DFT results

We ran PBE on tetragonal Co4FePt3 in No. 139 (+3% biaxial strain in the (001) plane, other dimensions held) (remark: doubtful) and found that its degree of spin polarisation around EF is -73.61 % and its energy difference ΔE with respect to the unstrained lattice is 31.74 meV/atom.

When monoclinic As4N3F3 in No. 12 is calculated with SevenNet-0 (machine-learned potential), the frequency of the lowest Γ-point optical mode (negative values denote imaginary frequencies) is -324.0 cm^-1.

We ran MACE-MPA-0 (machine-learned potential) on ZB GaAs (-2% biaxial strain in the (001) plane) and found that its energy difference ΔE with respect to the unstrained lattice is 5.347 meV/atom and its average in-plane stress (σxx + σyy)/2 (tensile > 0) is -1.839 GPa.

When TiWO5 in Pmc21 is calculated with PBE, the E_form is -2.44 eV/atom.

When triclinic Mg3Cd2ZnSe6 in No. 1 (P1 order with 50% unlike pairs) is calculated with SevenNet-0+D3(BJ) (machine-learned potential), the relative energy taking the Cm atomic ordering with 40% unlike-species pairs as zero is -2.946 meV/atom.

When monoclinic Al3B3N4Sb2 in No. 8 is calculated with vdW-DF-C09, the volume is 13.9 Å3/atom.

We ran PBE+D3(BJ) on orthorhombic NaHZnSiO4 in No. 19 (+2.25% biaxial strain in the (100) plane) (remark: doubtful) and found that its directional harmonic mean hole mass ⟨1/mh*⟩⁻¹ is 2.679 mₑ.

When tetragonal ThNi2Ge2 in No. 139 is calculated with PBEsol (remark: without LO-TO splitting), the highest phonon wavenumber at q = 0 (without LO–TO splitting) is 258 cm^-1.

When trigonal ordered Si0.5Sn0.5 in No. 164 is calculated with rSCAN, the volume is 26.9 Å3/atom.

We ran r²SCAN on monoclinic YGaAl2N4 in No. 12 and found that its me* is 0.48 mₑ.

When orthorhombic BaCd2S3 in No. 65 (at 2 GPa) is calculated with PBE+D3(BJ), the N(E) within ~0.2 eV of EF is 0.102 states/eV per atom.

When orthorhombic PtPdGe2 in No. 26 is calculated with optB88-vdW, the E_form is -0.44 eV/atom.

We ran r2SCAN+rVV10 on tetragonal MgPbO2 in No. 129 and found that its directional harmonic mean hole mass ⟨1/mh*⟩⁻¹ is 1.016 mₑ.

When monoclinic Ir2PtNiSi4 in No. 6 (-2% biaxial strain in the (100) plane) is calculated with r²SCAN, the volume is 13.6 Å3/atom.

When a 2D form of ordered W0.5Mo0.5O3 (-1% biaxial strain in its plane) is calculated with PBE (remark: doubtful: the gap is so narrow that the bands may be crossed or inverted), the calculated minimum vertical band gap is 0.956 eV.

When tetragonal LaIrSi3 in No. 107 is calculated with r²SCAN, the cell parameter a is 4.287 angstrom, the c is 9.872 angstrom, the density ρ is 7.603 g/cc, the mean nearest-neighbour distance is 2.541 angstrom, the shortest Ir nearest-neighbour distance is 2.386 angstrom and the longest Ir–neighbour distance in the first coordination sphere is 2.392 angstrom. Measurements on it find a = 4.282, c = 9.838 Å (diffraction).

When W3MoSe8 in Imm2 (+0.5% biaxial strain in the (001) plane) is calculated with PBE+D3(BJ), the volume is 20.0 Å3/atom.

When ScCu2GaO4 in P-3m1 (+1.5% biaxial strain in the (0001) plane) is calculated with PBE, the calculated minimum vertical band gap is 1.227 eV.

When orthorhombic ordered PbHf0.5Ti0.5O3 in No. 38 is calculated with PBE, the volume is 13.9 Å3/atom.

When rhombohedral ordered Na0.5Li0.5Cl0.5Br0.5 in No. 160 (at 0.5 GPa) is calculated with PBE, the volumetric change is -1.924 %.

We ran PET-OMAD-S (machine-learned potential) on B3Ta3N8 in P-6 and found that its volume is 11.0 Å3/atom.

When cubic HfO2 is calculated with r²SCAN (remark: without LO-TO splitting), the highest phonon wavenumber at q = 0 (without LO–TO splitting) is 593 cm^-1. When HfO2 (P21/c) is measured, the highest zone-centre phonon is 773 cm⁻¹ (Raman scattering).

We ran HSE06@PBE on rhombohedral SnCdS2 in No. 166 (on the lattice of PbCdS2) and found that its calculated minimum vertical band gap is 1.206 eV.

When monoclinic Li2C3 in No. 12 is calculated with LDA, the volume is 9.1 Å3/atom.